Computed values

LC-ωPBE run on A-type praseodymium sesquioxide (P-3m1), on the r2SCAN structure (remark: 4f levels left out) finished: calculated band gap = 10.58 eV; vs experimental value: band gap = 3.9 eV (single crystal, optical absorption edge)
r²SCAN+rVV10 run on sodium trititanate (P2_1/m) (remark: without LO-TO splitting) finished: highest zone-center phonon = 917 cm⁻¹
r²SCANh run on rutile TiO2 (P42/mnm) finished: isotropic shear modulus = 125 GPa, isotropic Young's modulus = 321 GPa, isotropic Poisson's ratio = 0.281, elastic constant C11 = 304 GPa, elastic constant C12 = 205 GPa, elastic constant C13 = 172 GPa; vs experimental value: shear modulus = 111 GPa (rutile), Young's modulus = 283 GPa (rutile, ceramic), Poisson's ratio = 0.276 (Hill average of measured elastic constants), C11 = 270.1 GPa (rutile), C12 = 177 GPa, C13 = 148 GPa (rutile)
rVV10 run on scheelite-type barium molybdate (I4_1/a) finished: bulk modulus = 66 GPa; vs experimental value: bulk modulus = 56 GPa (scheelite, high-pressure synchrotron powder X-ray diffraction)
hybrid DFT (HSE06) run on rocksalt ytterbium monoselenide (Fm-3m), on the r2SCAN+rVV10 structure finished: calculated band gap = 0.80 eV; vs experimental value: band gap = 1.35 eV (lower end of a quoted experimental range)
hybrid DFT (HSE06) run on KEuGeS4 (P2_1), on the r2SCAN+rVV10 structure finished: calculated band gap = 0.73 eV; vs experimental value: band gap = 1.71 eV
PBE0 run on CsTmCdTe3 (Cmcm) finished: volume = 37.9 Å³ per atom; vs experimental value: volume = 36.54 Å³/atom (293 K, diffraction)
HSE06, corrected for spin-orbit coupling run on B2 ScPt finished: formation energy = -1.31 eV per atom; vs experimental value: formation enthalpy = -209.6 kJ/mol
PBE0 run on La3LuSe6 (Pnnm), on the r2SCAN+rVV10 structure finished: calculated least direct gap = 1.66 eV; vs experimental value: band gap = 1.26 eV (powder, diffuse reflectance)
DFT (PBE) run on Ba2YInTe5 (Cmc2_1) finished: volume = 37.3 Å³ per atom; vs experimental value: volume = 35.49 Å³/atom (153 K, diffraction)
vdW-DF3-opt2 run on BaLa2In2Se7 (Pbam) finished: lattice constant a = 12.098 Å, lattice constant b = 12.903 Å, lattice constant c = 4.202 Å
hybrid DFT (HSE06) run on orthorhombic ZnSb (Pbca) finished: formation energy = -0.10 eV per atom; vs experimental value: formation enthalpy = -4.552 kcal/mol (298 K)